At the PBE level, the (0001) β-silicon nitride surface (4.4 Å slab) shows an IP of 5.8 eV.
At the PBEsol level, Pb4TeS2Se in Pmmm shows a heat of formation of -0.5 eV/atom.
According to SCAN, the (001) rutile-type calcium bromide surface in P4_2/mnm (8.8 Å slab) (remark: doubtful: it includes the strain energy of another functional's geometry) has a surface energy γ of 0.4 J/m².
According to r²SCAN, a neutral As-on-Sb antisite in In2AsSb in P3m1 (36-atom cell, from the pure elements) (remark: doubtful) has a formation energy of -0.3 eV.
At the WC level, the (0001) facet of Ru (ruthenium) (4.2 Å slab) (remark: doubtful: it includes the strain energy of another functional's geometry) shows a surface energy γ of 2.9 J/m².
According to LDA, a (100)-oriented slab of Nb-V compound NbV (~8 Å thick, outermost V replaced by Cr) has a theoretical Eg of 0.0 eV.
According to PBE, a (100)-oriented slab of LiFeAs (lithium iron arsenide) (~8 Å thick, outermost Li replaced by Ag) has an electronic density of states near the Fermi level (within about 0.2 eV) of 0.731 states/eV per atom, a spin polarization P close to the Fermi level of -32.22 % and a maximum local spin moment of 2.155 μB.
According to PET-OMat-S+D3(BJ) (machine-learned potential), the neutral point defect Te_i in Mo3S4SeTe in Cm (vs. pure elements, 27 atoms/cell) has a formation energy of 4.6 eV.
At the HSE06@PBE level, the (11-20) surface of PbCdSeTe in R3m (4.4 Å film) shows a theoretical direct band gap of 2.831 eV.
At the GFN1-xTB (tight binding) level, the tungsten molybdenum rhenium sulfide W2MoReS8 in Pmm2 (remark: doubtful: it relaxed to a cell whose proportions differ from the given one's by over 8%) shows an electronic density of states near the Fermi level (within about 0.4 eV) of 0.229 states/eV per atom.
According to PBE, Y9Sc2InN12 in C2/m (remark: doubtful) has a conduction-band effective mass of 0.26 m0.
According to r²SCAN+D4, the (100) surface of α-CdSO4 in Pmn21 (6.6 Å film) (remark: doubtful: it includes the strain energy of another functional's geometry) has a surface energy γ of 0.6 J/m².
At the HSE06@PBE level, the (101) surface of Bi2O2Se in I4/mmm (3.7 Å film) shows a theoretical direct band gap of 2.805 eV.
At the r²SCAN level, NaInSi2O6 pyroxene shows a theoretical Eg of 4.2 eV.
According to PBEsol, the (100) surface of BaPtSi3 in I4mm (4.4 Å film) has an electronic density of states near the Fermi level (within about 0.2 eV) of 0.552 states/eV per atom.
According to PBEsol, the (010) facet of tin telluride Sn3Te2 in P2_1/m (6.0 Å slab) has an EA of 4.2 eV.
According to PBEsol, the Ta-W-Mo compound TaW2Mo3 in Cmm2 has an electronic density of states near the Fermi level (within about 0.2 eV) of 0.469 states/eV per atom.
According to LDA, the (111) cubic silver(I) oxide surface in Pn-3m (5.6 Å slab) has an EA of 5.2 eV.
At the HSE06@PBE level, ZnTe (zinc telluride) in P6_3mc (remark: doubtful: the k-mesh, or the interpolation on it, may be too coarse) shows a theoretical Eg of 2.2 eV. Experimentally, ZnTe (F-43m) has a band gap of 2.26 eV.
At the HSE06@PBE level, a sheet of Sn3GeS4Se4 in P3m1 (1 layer) (remark: doubtful) shows an EA of 5.5 eV.
At the r²SCAN level, the neutral point defect V_Si (next to 2 Co and 2 Ni) in cobalt nickel silicide CoNi2Si6 in Immm (calculated in a cell of 36 atoms) shows an electronic density of states near the Fermi level (within about 0.4 eV) of 0.200 states/eV per atom.
At the PBEsol level, the (10-10) facet of CoAl (cobalt aluminide) in R-3m (6.2 Å slab) shows an electronic density of states near the Fermi level (within about 0.2 eV) of 0.991 states/eV per atom, a spin polarization P close to the Fermi level of -30.43 % and a maximum local spin moment of 1.005 μB.
According to r²SCAN, a neutral Ta vacancy in BaTaO3 in Pm-3m (35-atom cell, from the pure elements) (remark: doubtful: it includes the strain energy of another functional's geometry) has a formation energy of 0.3 eV.
According to r²SCAN, the point defect Sr_Y in YB2C2 in P4/mbm (on 1 of 8 sublattice sites) (remark: doubtful: it includes the strain energy of another functional's geometry) has a substitution energy E_sub of 1.0 eV.
According to r²SCAN+rVV10, the point defect Ga_Mn in barium manganese oxide Ba2MnO3 in C2/c (on 1 of 4 sublattice sites) (remark: not the ground state; doubtful: it includes the strain energy of another functional's geometry) has a substitution energy E_sub of 0.8 eV.
At the LDA level, Ta4MoWC2N4 in Cm shows an electronic density of states near the Fermi level (within about 0.4 eV) of 0.187 states/eV per atom.
According to PBEsol, the (010) CGeSi4 surface in Imm2 (3.6 Å slab) has a surface energy γ of 1.0 J/m².
At the PBEsol level, a neutral O interstitial in MgZn3O4 in P3m1 (32-atom cell) shows a greatest distance moved by any host atom of 0.770 angstrom.
According to PBE, the (110) Sn2SiGe surface in Imm2 (8.3 Å thick hydrogen-passivated film) has an IP of 4.9 eV.
According to PBEsol, the (11-20) facet of scandium copper sulfide ScCuS2 in P3m1 (3.7 Å slab) has a surface energy γ of 0.6 J/m².
According to HSE06, Sb substituting for Ge in a sheet of GeTiO3 (25% Sb) (remark: doubtful) has an EA of 3.0 eV.
At the PBE+D2 level, CdCl2-type nickel(II) chloride shows a net magnetization of 0.7 μB/atom.